First-principles data

compound	space group	system	method	cell volume per atom [A^3/atom]	experiment
Ba3O9SrTa2	P-3m1, trigonal	-	HSE06 hybrid DFT	15.6	Ba3O9SrTa2 (P63/mmc): volume = 16.34 Å³/atom (diffraction)
SrMg5Sb4	P-3m1	-	DFT (PBEsol)	27.8	-
Mg2O3SZr	Cm, monoclinic	-	r2SCAN meta-GGA	14.9	-
MgZn3S4	Amm2	-	r2SCAN meta-GGA	21.3	-
2H-NbS2	P63/mmc, hexagonal	-	DFT-LDA	17.5	-
Sc3Zn2Ge	P-3m1	-	MS1	18.6	-
Al2InN3	P-3m1, trigonal	-	r2SCAN meta-GGA	9.7	-
InNi2Sn	P-6m2, hexagonal	-	BEEF-vdW	18.1	-
HgTe	F-43m	-	DFT (PBEsol)	34.5	volume = 34.01 Å³/atom (diffraction)
NiSi4Ti	R-3m, rhombohedral	-	r²SCAN+rVV10	14.5	-
AgBPd2	R3m, rhombohedral	-	r2SCAN meta-GGA	14.1	-
BaLa3Zn2	P4mm	-	HSE06 hybrid DFT	34.2	-
Mo5Ta	P2/m, monoclinic	+1% uniaxial strain along [100]	EAM (force field)	16.0	-
F2H3	P1, triclinic	-	HSE06+D3(BJ)	12.8	-
CaS3Sn2	I4/mmm, tetragonal	-	HISS	24.1	-
Be2Se5Zn3	R3m, rhombohedral	-	r2SCAN meta-GGA	20.5	-